Computed values

Crystal & Space group & System & Functional & Cell volume per atom [Å³ per atom] & expt. \\
\hline
Br$_{4}$HgPbTl$_{2}$ & C2/m & - & HISS+SOC & 35 & - \\
Pd$_{2}$Ti & I4/mmm & -1% uniaxial strain along [001] & PET-MAD-S 1.6 (machine-learned potential) & 15 & - \\
In5Al2P4As3 & R3m & - & DFT (r2SCAN) & 25 & - \\
GaMg$_{6}$Sn & Amm2 & - & DFT (r2SCAN) & 22 & - \\
ordered Sn$_{1.5}$Ge$_{0.5}$CPb & R3m & - & PET-MAD-S 1.6 (machine-learned potential) & 24 & - \\
In2Si2O7 & P21/c & - & SevenNet-0 (machine-learned potential) & 12 & In2Si2O7 (C2/m): volume 11.89 Å³/atom (300 K, diffraction) \\
Be$_{2}$PbS$_{3}$ & P$\bar{3}$m1 & - & PET-MAD-S 1.6 (machine-learned potential) & 16 & - \\
Ag$_{2}$AuPt & R3m & - & EAM (force field) & 16 & - \\